Calculated properties

| Crystal | Space group | Case | Method | V/N [A^3/atom] | experiment |
|---|---|---|---|---|---|
| strontium molybdenum oxide (Sr3MoO6) | P21/c, #14 | no spin | GGA-PBE | 15.0 | - |
| lithium nickel iron oxide (Li4Ni3Fe4O11) | P1, #1 | - | r2SCAN+U | 9.0 | - |
| Ta2TiScCN3 | P3m1, #156 | - | r²SCAN | 10.5 | - |
| K2NiPdF6 | Fm-3m | - | GGA-PBE | 14.7 | - |
| Tl3TmTe6 | C2/m | - | r2SCAN+rVV10 | 33.7 | - |
| SbBr2Cl | Pnma, #62 | - | r2SCAN+rVV10 | 31.8 | - |
| K2OsO6H4 | I4/m, #87 | - | r2SCAN+rVV10 | 10.9 | K2OsO6H4 (I4/mmm): volume 11.30 Å³/atom (173 K, diffraction) |
| Cu2ZnO3 | I-4m2 | - | r²SCAN | 11.1 | - |